DFT results

hybrid DFT (HSE06) gives a Sb dopant on a Ca site in CaCu₃O₄ (calcium copper oxide) [No. 65] (1 in 4) (remark: doubtful: the moment doesn't fit the electron count, so bands are partly filled on this k-mesh) a calculated widest band gap in the vicinity of the Fermi level of 2.208 eV, a calculated E_LUMO − E_HOMO of 0.000 eV, a net spin magnetic moment per cell of 4 μB and a maximum site-projected spin moment of 0.645 μB. DFT (r2SCAN) gives a Sn dopant on a Mo site in tetragonal barium molybdate (1 in 8) a calculated widest band gap in the vicinity of the Fermi level of 3.747 eV and a calculated E_LUMO − E_HOMO of 0.000 eV. Experiment gives BaMoO4 (I41/a) an optical gap of 4.43 eV (at an unstated temperature, by optical absorption, on a single crystal).